Computed values

Compound; Symmetry; System; Functional; Volume [Å³/atom]; experimental value
hexagonal AlBN2; P-6m2; -; r²SCAN+rVV10; 11.1; -
rhombohedral CdHgS2; R3m; -; PET-OMAD-S (machine-learned potential); 25.0; -
Ta2Se8I; I422; -0.8% biaxial strain in the (001) plane; PET-OMat-S (machine-learned potential); 28.0; -
tetragonal Sr2PdMgO4; P4/mmm; -; PBEsol; 17.3; -
Ba2NiZn2F10; C2/m; -; PBE+U; 14.2; -
tetragonal SrCaHf2O6; P4/mmm; under 6 GPa pressure; MACE-MPA-0 (machine-learned potential); 13.5; -
spinel magnesium gallate; -; (001) in-plane biaxial strain of -3%; SevenNet-0 (machine-learned potential); 10.6; -
orthorhombic MnNiGe; Pnma; +2.4% [010] uniaxial strain; PET-OMat-S (machine-learned potential); 13.1; -
hexagonal BaSrHf2S6; P-6m2; -; MACE-MPA-0 (machine-learned potential); 25.6; -
tetragonal Ce2BiO2; I4/mmm; (100) in-plane biaxial strain of -3%; PBEsol; 19.4; unstrained Ce2BiO2 (I4/mmm): volume = 22.35 Å³/atom (diffraction)
tetragonal HfNi2Si2; I4/mmm; (001) in-plane biaxial strain of +1.2%; PET-OMAD-S (machine-learned potential); 13.4; -
Cd5HgTe6; P3m1; -; Stillinger-Weber (force field); 33.9; -
HfTa2NbC4; Cm; -0.75% biaxial strain in the (001) plane; r2SCAN; 11.3; -
trigonal Sn2GeC; P3m1; -; LDA; 21.1; -
Cs2AgSbI6; P4/mmm; at 6 GPa; MACE-MPA-0 (machine-learned potential); 36.8; -
cubic PbSi5N8; F-43m; -; PBE+rVV10L; 9.5; -
tetragonal Ag2AlGaSe4; I-4; -; PBE; 25.5; -
monoclinic Au2Ag3In5Bi2; Cm; -; PBEsol; 23.1; -
Ga2B3N4P; Imm2; -; PBE; 9.3; -
monoclinic PbPdCo2O4; P2/m; -; PBE; 12.0; -
orthorhombic Ta3NbC4; Cmmm; -; r2SCAN; 11.2; -
cubic Zn3AsSb; Pm-3m; -; AM05; 21.7; -
orthorhombic PbHgSSe; Pmm2; under 1.5 GPa pressure; PET-OMat-S (machine-learned potential); 26.9; -
indium nitride; -; -; PBEsol; 15.5; volume = 15.39 Å³/atom (diffraction)